When RuIr (space group P4/mmm) is calculated with DFT-LDA (remark: doubtful: it includes the strain energy of another functional's geometry), the formation energy from the elements is 0.0 eV atom⁻¹.
When TiSn2Se6 (titanium tin selenide) (space group No. 12) is calculated with SevenNet-l3i5 (machine-learned potential) (remark: doubtful: it includes the strain energy of another functional's geometry), the formation energy from the elements is -0.6 eV atom⁻¹.
When a freestanding sheet of ZrSe3 (zirconium triselenide) (space group No. 11) (1-layer) is calculated with rev-vdW-DF2, the formation energy from the elements is -1.0 eV atom⁻¹.
When the Ti-Re compound TiRe2 (space group No. 194) is calculated with r2SCAN meta-GGA, the formation energy from the elements is -0.3 eV atom⁻¹.
We ran DFT-LDA on TiNiSi (titanium nickel silicide) (space group No. 189) (remark: doubtful: it includes the strain energy of another functional's geometry) and found that its formation energy from the elements is -0.7 eV atom⁻¹.
When Ti2NbN3 (titanium niobium nitride) (space group No. 139) is calculated with r2SCAN meta-GGA, the formation energy from the elements is -1.7 eV atom⁻¹.
We ran GGA-PBE on Ge2InO7Sc (space group No. 5) and found that its formation energy from the elements is -2.1 eV atom⁻¹.
When InAl2P3 (indium aluminum phosphide) (space group No. 36) is calculated with PBE+D3(BJ) (remark: doubtful: it includes the strain energy of another functional's geometry), the formation energy from the elements is -0.4 eV atom⁻¹.
We ran GGA-PBEsol on AsAuK5P (space group No. 186) and found that its formation energy from the elements is -0.4 eV atom⁻¹.
We ran DFT-LDA on GaB3P4 (space group P-43m) (remark: doubtful: it includes the strain energy of another functional's geometry) and found that its formation energy from the elements is -0.2 eV atom⁻¹.
We ran PET-OMat-S (machine-learned potential) on ordered LiFeP0.5Sb0.25As0.25 (space group No. 107) and found that its formation energy from the elements is -0.5 eV atom⁻¹.
When B2C2Pb (space group No. 140) is calculated with GGA-PBEsol, the formation energy from the elements is 0.4 eV atom⁻¹.
Experimentally, Ga2O3 (C2/m) has a formation enthalpy of -260.3 kcal/mol (β, 298 K). When beta-gallium oxide (space group No. 12) is calculated with r2SCAN meta-GGA (remark: doubtful: it includes the strain energy of another functional's geometry), the formation energy from the elements is -2.0 eV atom⁻¹.
In experiments on Bi2GeTe4 (R-3m), the formation enthalpy is -0.169 eV/atom. When Bi2GeTe4 (space group No. 160) is calculated with vdW-DF2 (remark: doubtful: it includes the strain energy of another functional's geometry), the formation energy from the elements is -0.1 eV atom⁻¹.
When LaYTa2O8 (lanthanum yttrium tantalum oxide) (space group No. 1) is calculated with GGA-PBEsol (remark: doubtful: it includes the strain energy of another functional's geometry), the formation energy from the elements is -3.2 eV atom⁻¹.
In experiments on Li2CO3 (C2/c), the formation enthalpy is -1200 kJ/mol (thermochemical compilation). When Li2CO3 (lithium carbonate) (space group No. 12) is calculated with GGA-PBEsol, the formation energy from the elements is -1.9 eV atom⁻¹.
We ran r2SCAN meta-GGA on a freestanding sheet of GeSb2Se4 (space group No. 160) (1-layer) (remark: doubtful: it includes the strain energy of another functional's geometry) and found that its formation energy from the elements is -0.2 eV atom⁻¹.
When a freestanding sheet of ordered FeS0.5Se0.5 (space group No. 11) (1-layer) is calculated with rVV10 (remark: doubtful), the formation energy from the elements is -0.3 eV atom⁻¹.
When a freestanding sheet of ordered HfSe0.75S1.25 (space group No. 8) (1-layer) is calculated with PBE+D3(BJ), the formation energy from the elements is -1.5 eV atom⁻¹.
When CuGe3PdSi (space group No. 160) is calculated with GGA-PBE, the formation energy from the elements is 0.0 eV atom⁻¹.
When CoGe3Ni2Si3 (space group No. 44) is calculated with GGA-PBE, the formation energy from the elements is -0.2 eV atom⁻¹.
We ran WC on LaY2TaO7 (lanthanum yttrium tantalum oxide) (space group No. 63) (remark: doubtful: it includes the strain energy of another functional's geometry) and found that its formation energy from the elements is -3.5 eV atom⁻¹.
We ran r2SCAN meta-GGA on AsSiTa (space group No. 129) and found that its formation energy from the elements is -0.5 eV atom⁻¹.
We ran r2SCAN meta-GGA on ordered Ge0.375Si0.625 (space group No. 38) and found that its formation energy from the elements is 0.0 eV atom⁻¹.